DD-RSH-CAM predicts that HfTi₃Si₂C₆ (space group P3m1) has a calculated largest spacing between adjacent energy levels near the Fermi level of 1.445 eV and a calculated HOMO-LUMO energy gap ΔEHL of 1.445 eV.
HSE06 gives Ni substituting for Ir in NaBaIrH6 (space group F-43m) (1 in 4) (remark: doubtful: the cells may be in different spin or electronic states, so their differences needn't come from the stated change) a calculated largest spacing between adjacent energy levels near the Fermi level of 3.321 eV.
r²SCAN+D4 gives Lu₃Au₃Sb₄ (space group I4̄3d) a calculated largest spacing between adjacent energy levels near the Fermi level of 0.790 eV and a calculated HOMO-LUMO energy gap ΔEHL of 0.790 eV.
HSE06 predicts that neutral Va_Na in NaBe₄As₃ (space group R3̄m) (32-atom host supercell) (remark: doubtful: the k-mesh, or the interpolation on it, may be too coarse) has a calculated largest spacing between adjacent energy levels near the Fermi level of 0.971 eV.
ωB97X predicts that IrBiSb (space group P1̄) has a calculated largest spacing between adjacent energy levels near the Fermi level of 4.590 eV and a calculated HOMO-LUMO energy gap ΔEHL of 4.590 eV.
HSE06 predicts that Ba₂Se₃S (space group P1) has a calculated largest spacing between adjacent energy levels near the Fermi level of 1.763 eV and a calculated HOMO-LUMO energy gap ΔEHL of 1.763 eV.
r2SCAN predicts that Ca₂LaNbO₆ (space group R3) has a calculated largest spacing between adjacent energy levels near the Fermi level of 4.239 eV and a calculated HOMO-LUMO energy gap ΔEHL of 4.239 eV.
DD-r²SCANH predicts that Cl substituting for I (site 1 of 2) in CoI3 (space group C2/m) (1 in 24) has a calculated largest spacing between adjacent energy levels near the Fermi level of 1.633 eV and a calculated HOMO-LUMO energy gap ΔEHL of 1.633 eV.
HSE06 predicts that N substituting for S in Na2CdSTe (space group P3m1) (16.7% N) (remark: doubtful: the k-mesh, or the interpolation on it, may be too coarse) has a calculated largest spacing between adjacent energy levels near the Fermi level of 0.954 eV and a calculated HOMO-LUMO energy gap ΔEHL of 0.954 eV.
HSE06 gives neutral Va_S (site 3 of 3) in Hg₃Zn₅S₃Se₅ (space group P3m1) (48-atom host supercell) a calculated largest spacing between adjacent energy levels near the Fermi level of 0.995 eV and a calculated HOMO-LUMO energy gap ΔEHL of 0.995 eV.
HSE06 predicts that As substituting for Te in Cs2PdSeTe (space group Cm) (1 in 7) has a calculated largest spacing between adjacent energy levels near the Fermi level of 0.923 eV, a calculated HOMO-LUMO energy gap ΔEHL of 0.923 eV, a total magnetic moment per cell of 1 μ_B and a largest atomic spin magnetic moment of 0.358 μ_B.
PBE0 predicts that neutral Va_O (next to 1 Ag, 1 Pd and 2 Sc) in Sc₃PdAg₃O₈ (space group C2/m) (30-atom host supercell) has a calculated largest spacing between adjacent energy levels near the Fermi level of 2.691 eV and a calculated HOMO-LUMO energy gap ΔEHL of 2.691 eV.
AK13 predicts that Er2Sn2O7 (space group Fd-3m) has a calculated largest spacing between adjacent energy levels near the Fermi level of 1.696 eV and a calculated HOMO-LUMO energy gap ΔEHL of 1.696 eV.
HSE06 gives Tl_Sn (site 2 of 3) in SnGeTe₂ (space group C2) (site fraction 1/9) a calculated largest spacing between adjacent energy levels near the Fermi level of 0.433 eV and a calculated HOMO-LUMO energy gap ΔEHL of 0.000 eV.
r2SCAN gives neutral Va_O (next to 2 Mg and 2 Zr) in Mg₂ZrO₄ (space group C2/m) (42-atom host supercell) a calculated largest spacing between adjacent energy levels near the Fermi level of 2.475 eV and a calculated HOMO-LUMO energy gap ΔEHL of 1.669 eV.
HSE06 predicts that β-TeO₃ has a calculated largest spacing between adjacent energy levels near the Fermi level of 2.917 eV and a calculated HOMO-LUMO energy gap ΔEHL of 2.917 eV. Experiment gives TeO3 (R-3c) a band gap of 3.25 eV (VF3-type rhombohedral (phase I, beta-TeO3), powder).
evGW0@r²SCAN predicts that neutral Se_Te in Hf₂Se₃Te (space group Pm) (24-atom host supercell) has a calculated largest spacing between adjacent energy levels near the Fermi level of 0.806 eV and a calculated HOMO-LUMO energy gap ΔEHL of 0.806 eV.
HSE06 predicts that neutral As_P in In₄PAsSb₂ (space group P4̄m2) (32-atom host supercell) has a calculated largest spacing between adjacent energy levels near the Fermi level of 0.209 eV and a calculated HOMO-LUMO energy gap ΔEHL of 0.209 eV.
r²SCAN+rVV10 predicts that Ga_Ge in pyrochlore In₂Ge₂O₇ (site fraction 1/8) has a calculated largest spacing between adjacent energy levels near the Fermi level of 1.963 eV and a calculated HOMO-LUMO energy gap ΔEHL of 0.000 eV. As measured, undoped In2Ge2O7 (C2/m) has a band gap of 4.43 eV.
HSE06 gives InAl₅P₃Sb₃ (space group P3m1) a calculated largest spacing between adjacent energy levels near the Fermi level of 0.315 eV and a calculated HOMO-LUMO energy gap ΔEHL of 0.315 eV.
r²SCAN+rVV10 predicts that La₂MoO₆ (space group P2₁/c) has a calculated largest spacing between adjacent energy levels near the Fermi level of 2.684 eV and a calculated HOMO-LUMO energy gap ΔEHL of 2.684 eV. In the lab, La2MoO6 (I-42m) shows a band gap of 3.65 eV (powder, absorption edge from reflection spectrum).
HSE06 predicts that In_Si (site 2 of 2) in alpha-Si₃N₄ (site fraction 1/12) (remark: doubtful: the k-mesh, or the interpolation on it, may be too coarse) has a calculated largest spacing between adjacent energy levels near the Fermi level of 4.512 eV and a calculated HOMO-LUMO energy gap ΔEHL of 0.000 eV. In the lab, undoped Si3N4 (P31c) shows an optical gap of 5.6 eV (powder, diffuse reflectance edge).
HSE06 predicts that neutral Va_Rh in AgRhGeS₄ (space group Imma) (28-atom host supercell) has a calculated largest spacing between adjacent energy levels near the Fermi level of 0.436 eV, a calculated HOMO-LUMO energy gap ΔEHL of 0.000 eV and a largest atomic spin magnetic moment of 0.288 μ_B.
HSE06 predicts that RbGeFBr₂ (space group P2₁/m) has a calculated largest spacing between adjacent energy levels near the Fermi level of 4.441 eV and a calculated HOMO-LUMO energy gap ΔEHL of 4.441 eV.
SCAN+rVV10 gives MgCd15Se8Te8 (space group P3m1) a calculated largest spacing between adjacent energy levels near the Fermi level of 0.550 eV and a calculated HOMO-LUMO energy gap ΔEHL of 0.550 eV.
LDA gives a neutral In-on-Sc antisite (site 2 of 3) in Y2Sc3InN6 (space group Pm) (24-atom cell) a calculated largest spacing between adjacent energy levels near the Fermi level of 0.665 eV and a calculated HOMO-LUMO energy gap ΔEHL of 0.665 eV.
PBEsol predicts that O_F (site 2 of 3) in SbAuF₆ (space group P1̄) (site fraction 1/24) has a calculated largest spacing between adjacent energy levels near the Fermi level of 1.430 eV and a calculated HOMO-LUMO energy gap ΔEHL of 0.000 eV.
SCAN+rVV10 predicts that neutral Znᵢ in SrZnO₂ (space group P3₁21) (36-atom host supercell) has a calculated largest spacing between adjacent energy levels near the Fermi level of 1.885 eV and a calculated HOMO-LUMO energy gap ΔEHL of 1.885 eV. In experiments on SrZnO2 (Pnma), the band gap is 3.95 eV (nanostructure, optical absorption edge).
MVS predicts that neutral Nᵢ in Y₂Sc₅GaN₈ (space group C222) (32-atom host supercell) has a calculated largest spacing between adjacent energy levels near the Fermi level of 0.477 eV and a calculated HOMO-LUMO energy gap ΔEHL of 0.239 eV.
evGW@r²SCAN gives a neutral O interstitial in SrAsH (space group R3m) (48-atom cell) a calculated largest spacing between adjacent energy levels near the Fermi level of 1.924 eV and a calculated HOMO-LUMO energy gap ΔEHL of 1.924 eV.
HISS gives Te_Ti in lithium niobate-type MgTiO₃ (site fraction 1/8) a calculated largest spacing between adjacent energy levels near the Fermi level of 3.668 eV and a calculated HOMO-LUMO energy gap ΔEHL of 3.668 eV. When undoped MgTiO3 (R-3) is measured, the band gap is 3.7 eV (298 K).
r²SCAN0 predicts that Rb₂KNbO₄ (space group I4̄2m) has a calculated largest spacing between adjacent energy levels near the Fermi level of 5.673 eV and a calculated HOMO-LUMO energy gap ΔEHL of 5.673 eV.